| crystal | symmetry | expt. | theory | atomic volume [Å³/atom] |
|---|---|---|---|---|
| NaAuGe3 | I4mm | - | r²SCAN | 20.8 |
| face-centered cubic platinum | - | volume = 15.08 Å³/atom (diffraction) | r²SCAN | 15.3 |